First-principles data

Task: estimate the PBE result for ordered Ba0.5Sr0.5Al4 [No. 12].
Answer: cell volume per atom 23.1 Å^3/atom

Task: estimate the PBE result for Zn5S3SeTe [No. 160] (-1.2% (0001) biaxial strain).
Answer: cell volume per atom 22.3 Å^3/atom

Q: What does PET-MAD-S 1.6+D3(BJ) (machine-learned potential) give for Hg2CdS3 [No. 8] (-1% (100) biaxial strain)?
A: The cell volume per atom is 25.2 Å^3/atom.

Task: estimate the PET-MAD-S 1.6 (machine-learned potential) result for Ru4LaP12 [No. 204].
Answer: cell volume per atom 15.6 Å^3/atom

Q: What does PBEsol give for titanium orthosilicate [No. 3]?
A: The cell volume per atom is 15.9 Å^3/atom.

Q: What does PBEsol give for cubic lead titanate (initialized in Pm-3m symmetry)?
A: The cell volume per atom is 12.1 Å^3/atom.
In the lab, PbTiO3 (P4mm) shows a volume of 12.63 Å³/atom (diffraction).

Q: What does PBEsol give for Al2Ru [No. 139] (at a pressure of 5 GPa)?
A: The cell volume per atom is 13.4 Å^3/atom.

Q: What does SevenNet-l3i5 (machine-learned potential) give for Zn2MnLa [No. 123] (-1.5% (001) biaxial strain)?
A: The cell volume per atom is 18.9 Å^3/atom.

Task: estimate the rigid-ion Morse (force field) result for Ti3SrBa2O9 [No. 65] (uniaxially strained by -2.25% along [001]).
Answer: cell volume per atom 12.5 Å^3/atom

Task: estimate the LAK result for RuBiO3 [No. 161] (remark: doubtful: it relaxed to a cell whose proportions differ from the given one's by over 8%).
Answer: cell volume per atom 13.1 Å^3/atom

Q: What does PBE give for CoRhRuTa [No. 47] (at a pressure of 7.5 GPa)?
A: The cell volume per atom is 13.5 Å^3/atom.

Task: estimate the r²SCAN+D3(BJ) result for wurtzite indium arsenide.
Answer: cell volume per atom 27.9 Å^3/atom
As measured, InAs (F-43m) has a volume of 27.79 Å³/atom (diffraction).

Q: What does rev-vdW-DF2 give for GeTe [Ibam]?
A: The cell volume per atom is 35.8 Å^3/atom.
In the lab, GeTe (Fm-3m) shows a volume of 27.27 Å³/atom (diffraction).

Task: estimate the rev-vdW-DF2 result for Sn3ZrSe5Te3 [No. 156].
Answer: cell volume per atom 28.1 Å^3/atom

Q: What does PBE+D3(BJ) give for Ga3InSe3S [No. 156] (at a pressure of 1 GPa)?
A: The cell volume per atom is 24.0 Å^3/atom.

Task: estimate the PBEsol result for Cu3In2GaSe6 [P-4m2].
Answer: cell volume per atom 23.3 Å^3/atom